{"compound": "TiHfN", "space_group": "Cmmm", "system": "-1.5% biaxial strain in the (001) plane", "method": "PBEsol", "longest distance from Hf to its first shell of neighbours [Å]": 2.200, "strain normal to the (001) plane [%]": 0.808}
{"compound": "BP", "space_group": "P-6m2", "method": "PBEsol", "density of states within about 0.2 eV of the Fermi level [states/eV per atom]": 0.300, "mean Fermi velocity [10⁵ m/s]": 15.04, "energy relative to the zinc blende structure [meV/atom]": 1221}
{"compound": "Ca6SnPbO2", "space_group": "Fm-3m", "method": "SevenNet-0 (machine-learned potential)", "longitudinal speed of sound in a polycrystal [km/s]": 4.472, "transverse speed of sound in a polycrystal [km/s]": 2.545, "elastic Debye temperature [K]": 296.3}
{"compound": "Al3Li", "space_group": "I4/mmm", "method": "RPBE", "calculated band gap [eV]": 0.00}
{"compound": "Zn2CaN2", "space_group": "P-3m1", "method": "PBEsol", "calculated band gap [eV]": 0.76, "measured": "band gap = 1.9 eV (crystalline Zn2CaN2, powder, 300 K, optical absorption)"}
{"compound": "ScGe2NbO6", "space_group": "Amm2", "method": "PBEsol", "calculated band gap [eV]": 2.86}
{"compound": "Ge7C", "space_group": "P3m1", "method": "PET-OMat-S (machine-learned potential)", "elastic constant C44 [GPa]": 40.45, "Poisson's ratio (Hill average)": 0.229, "Vickers hardness (empirical estimate) [GPa]": 6.587, "longitudinal speed of sound in a polycrystal [km/s]": 4.899, "transverse speed of sound in a polycrystal [km/s]": 2.904, "elastic Debye temperature [K]": 347.7}
{"compound": "NiAs-type PtSb", "space_group": "P6_3/mmc", "method": "MACE-MPA-0 (machine-learned potential)", "lowest optical phonon at the zone centre (negative if imaginary) [cm⁻¹]": 49.31}
{"compound": "ordered InP0.5Sb0.5", "space_group": "R3m", "system": "at 8 GPa", "method": "PBE", "change in volume [%]": -12.26}
{"compound": "KLiTe", "space_group": "P4/nmm", "system": "+3% biaxial strain in the (001) plane", "method": "WC", "calculated smallest direct gap [eV]": 2.433}
{"compound": "SnCdO2", "space_group": "P4mm", "system": "at 1.5 GPa", "method": "LDA (VWN)", "calculated smallest direct gap [eV]": 1.077}
{"compound": "WPt6Al6", "space_group": "Cm", "system": "-2% biaxial strain in the (001) plane", "method": "AM05", "density of states within about 0.4 eV of the Fermi level [states/eV per atom]": 0.420}
{"compound": "ordered WS1.75Se0.25", "space_group": "Cm", "method": "PBE+D3(BJ)", "volume [Å³ per atom]": 17.7}
{"compound": "HfTiPt2S8", "space_group": "C2/m", "method": "PET-MAD-S 1.6 (machine-learned potential)", "shear modulus (Hill average) [GPa]": 23.32, "Young's modulus (Hill average) [GPa]": 59.25, "Poisson's ratio (Hill average)": 0.270, "longitudinal speed of sound in a polycrystal [km/s]": 3.562, "transverse speed of sound in a polycrystal [km/s]": 1.998, "elastic Debye temperature [K]": 241.2}
{"compound": "tin diselenide (SnSe2)", "system": "2D slab", "method": "HSEsol", "ionization potential [eV]": 6.55}
{"compound": "W6PtAl", "space_group": "Pm-3", "method": "revPBE", "remark": "doubtful: it includes the strain energy of another functional's geometry", "formation energy [eV per atom]": -0.03}
{"compound": "4H-silicon carbide", "system": "+1% biaxial strain in the (0001) plane", "method": "LDA", "volume [Å³ per atom]": 10.3, "measured": "unstrained SiC (R3m): volume = 10.35 Å³/atom (diffraction)"}
{"compound": "yttrium indium oxide (YInO3)", "space_group": "R32", "method": "MACE-MPA-0+D3(BJ) (machine-learned potential)", "formation energy [eV per atom]": -2.75}
{"compound": "LiV3Mn2O8", "space_group": "C2/m", "method": "PBE+U", "calculated gap between filled and empty bands at the mesh's k-points, which can be wider than the band gap (0 if under 0.1 eV) [eV]": 1.06}
{"compound": "ordered Hf0.25Ti0.75N", "space_group": "Cmmm", "system": "+1.5% shear strain between [100] and [010]", "method": "PBE", "calculated band gap [eV]": 0.00}
{"compound": "LuAP (LuAlO3)", "space_group": "C2/m", "system": "at 4 GPa", "method": "PBE", "lattice constant a [Å]": 11.23, "lattice constant b [Å]": 3.109, "lattice constant c [Å]": 6.726, "density [g/cm³]": 7.292, "mean distance to the nearest neighbour [Å]": 1.951, "shortest distance from O to its first shell of neighbours [Å]": 1.780, "measured": "LuAlO3 (perovskite, Pnma) at ambient pressure: density = 8.34 g/cm³ (single crystal)"}
{"compound": "CaPb2I6", "space_group": "P3m1", "method": "HSE06@PBE", "calculated smallest direct gap [eV]": 3.020}
{"compound": "zirconium silicon sulfide (ZrSiS)", "space_group": "P4/nmm", "system": "+1.6% biaxial strain in the (110) plane", "method": "PBEsol", "volume [Å³ per atom]": 17.0, "measured": "unstrained ZrSiS (P4/nmm): volume = 16.86 Å³/atom (diffraction)"}
{"compound": "Nb2TiHf2N5", "space_group": "R3m", "method": "PET-OMat-S (machine-learned potential)", "elastic constant C44 [GPa]": 173.2, "Poisson's ratio (Hill average)": 0.300, "longitudinal speed of sound in a polycrystal [km/s]": 6.523, "transverse speed of sound in a polycrystal [km/s]": 3.484, "elastic Debye temperature [K]": 520.2}